Calculations on CaF2 (Fm-3m) with HSE06 yield a calculated min. direct gap of 9.72 eV. As measured, it has a smallest direct gap of 12.1 eV (far-UV reflectance).
Calculations on Zr3TaN4 (Pm-3m) with r2SCAN yield a calculated band-gap energy of 0.00 eV.
With r2SCAN, we obtain for BaCa6Pd3O12 (1 0 -1) (C2) an E_surf of 1.18 J m⁻².
With HSE06, we obtain for Cs3In13As10 (R3m) a calculated min. direct gap of 0.67 eV.
Calculations on SbSi3Te6 (P-31m) with HSE06+D3 yield an enthalpy of formation of -0.07 eV atom⁻¹.
Calculations on Hf6Se2S (P-3m1) with r2SCAN yield a calculated density of 11.47 g/cm^3, a formation energy ΔE_cp relative to the most competing phases of 16 meV/atom, a cohesion energy of 6.18 eV atom⁻¹ and a N(E_F) of 0.39 per eV per atom.
Calculations on Mg5ZnGa2 (0 0 1) (I4/mcm) with r2SCAN yield a work function φ of 3.73 eV.
With r²SCAN, of the electrons alone, at long wavelengths, we obtain for RbSb3Se5 (P21/c) a linear birefringence of 0.629 and a refractive index n of 3.046.
Calculations on Lu3Sc2Ge3 (P6_3/mcm) (temperature: 300) with self-consistent phonons (a learned potential corrected by r²SCAN, on DFT's structure as the potential relaxed it when warm) yield a SCPH lowest static phonon frequency of the superlattice at 300 K with an interatomic potential corrected to the r2SCAN level of 36 cm^-1, a static frequency of the softest cell-doubling mode at 300 K (SCPH, r2SCAN-corrected potential) of 51 cm^-1, a static SCPH frequency of the lowest zone-center optical mode at 300 K using an r2SCAN-corrected MLIP of 65 cm^-1, a degree of anharmonicity at 300 K with zero-point vibrations included (SCPH, ML potential corrected to r2SCAN) of 0.15, a SCPH atomic volume at 300 K using an r2SCAN-corrected potential of 21.78 Å^3/atom and a SCPH lattice vibrational free energy at 300 K (r2SCAN-corrected machine-learned force field) of -32.5 meV/atom.
With r2SCAN, we obtain for MgCoB4 (Cmmm) (spin-orbit: if heavy) a ρ(300 K) for 8 nm × 8 nm wire (r2SCAN, SOC-corrected where applicable) of 28.1 micro-ohm cm.
With r2SCAN, we obtain for Rb3Ca2VMo2O12 (Cc) a G-modulus of 23 GPa and a Young's modulus of 58 GPa.
With r²SCAN+rVV10, we obtain for In4S5 (I4/m) a volume per atom of 22.0 Å^3/atom.
With the Boltzmann equation for a metal (r²SCAN, scaled by Ziman's formula, with PBEsol's spin-orbit correction), we obtain for Heusler LiNi2Sn (spin-orbit: if heavy) a phonon-limited resistivity at 77 K from the Ziman formula (r2SCAN, including any spin-orbit correction) of 1.88 micro-ohm cm.
With r2SCAN, we obtain for MgV2F6 (C2/m) a calculated density of 3.64 g/cm^3, a formation energy ΔE_cp relative to the most competing phases of 42 meV/atom and a cohesion energy of 5.08 eV atom⁻¹.
Calculations on Ta4O (I4/mmm) with PBEsol yield a calculated band-gap energy of 0.00 eV.
Calculations on Mg2Hf2Te4IBr3 (P3m1) with r²SCAN+rVV10 yield a calculated density of 5.95 g/cm^3, a formation energy ΔE_cp relative to the most competing phases of 13 meV/atom, a cohesion energy of 4.01 eV atom⁻¹ and a N(E_F) of 0.08 per eV per atom.
Calculations on NaZnGaAl2P4 (R3m) (temperature: 300) with Boltzmann equation in PET-MAD, on a structure that the potential relaxed and DFT didn't yield an average κ_L at 300 K (MLIP, BTE) of 6.49 W/(m K), a maximum directional lattice thermal conductivity κ_lat at T = 300 K (BTE with MLIP force constants) of 9.19 W/(m K), a Boltzmann-transport lattice thermal conductivity κ_l along the poorest-conducting direction at 300 K from a machine-learned force field of 1.09 W/(m K), a max/min LTC anisotropy at 300 K (MLIP-BTE) of 8.43, an isotropic average of κ_l at 300 K in the absence of isotopic disorder (MLFF-based Boltzmann transport calculation) of 6.57 W/(m K) and an average phonon linewidth as a percentage of frequency at 300 K from a BTE calculation with a machine learning potential (MLP) of 1.56 %.
With r²SCAN+rVV10, we obtain for LiScPt (0 1 1) (Cmcm) an E_surf of 1.31 J m⁻².
With r2SCAN, we obtain for V3Co2SiO (Fd-3m) a calculated density of 6.92 g/cm^3, a formation energy ΔE_cp relative to the most competing phases of 3 meV/atom, a cohesion energy of 5.37 eV atom⁻¹ and a N(E_F) of 0.37 per eV per atom.
Calculations on Ga3AlP4 (I-42m) with HSE06 yield a phonon thermal conductivity in the direction of highest conductivity at 300 K from HSE06 Boltzmann transport calculations of 58.77 W/(m K).
With HSE06, we obtain for Au3TiTa3O11 (R-3c) a calculated min. direct gap of 2.14 eV.
With r²SCAN, Reuss's bound at 300 K, we obtain for M-fergusonite terbium orthoniobate a r2SCAN Reuss-averaged bulk modulus at 300 K of 131.5 GPa.
Calculations on BiAsO3 (P2_1/m) with HSE06 yield an enthalpy of formation of -1.16 eV atom⁻¹.
With HSE06, on the structure from r²SCAN+U, of the electrons alone, at long wavelengths, we obtain for Mn2PdO6 (Pbcn) a n (HSE06) of 3.051 and an optical birefringence from the HSE06 hybrid functional of 0.176.
Calculations on CdZnInSbTe2 (Cc) with DD-r²SCANH with spin-orbit coupling yield a calculated band-gap energy of 1.19 eV.
With HSE06, we obtain for La13Bi11O24Se12 (Amm2) a net magnetic moment μ of 0.00 Bohr magnetons per atom.
Calculations on AlBO3 (aluminium orthoborate) (P2_1/c) with r2SCAN yield a calculated density of 3.69 g/cm^3, a formation energy ΔE_cp relative to the most competing phases of 42 meV/atom and a cohesion energy of 6.58 eV atom⁻¹.
With HSE06, on the structure from r²SCAN, of the electrons alone, at long wavelengths, we obtain for ThCuPSe (P3m1) an optical birefringence from the HSE06 hybrid functional of 0.321 and a n (HSE06) of 3.197.
With r2SCAN, we obtain for the (100) surface of Sr10Mg5W3Mo2O30 (I4/m) an ionization potential (IP) of 5.91 eV.
With r2SCAN, we obtain for NbO (Pm-3m) a bulk modulus B_0 of 260 GPa.
Calculations on Mg2HfN2 (R-3m) (spin-orbit: if heavy) with the bands' velocities (r²SCAN, with PBEsol's spin-orbit correction) yield an unscreened plasma frequency (r2SCAN, spin-orbit corrected where applicable) of 3.36 eV.
With r2SCAN, we obtain for DyScS3 (1 2 1) (Pnma) (remark: 4f levels left out) an ionization potential (IP) of 6.18 eV.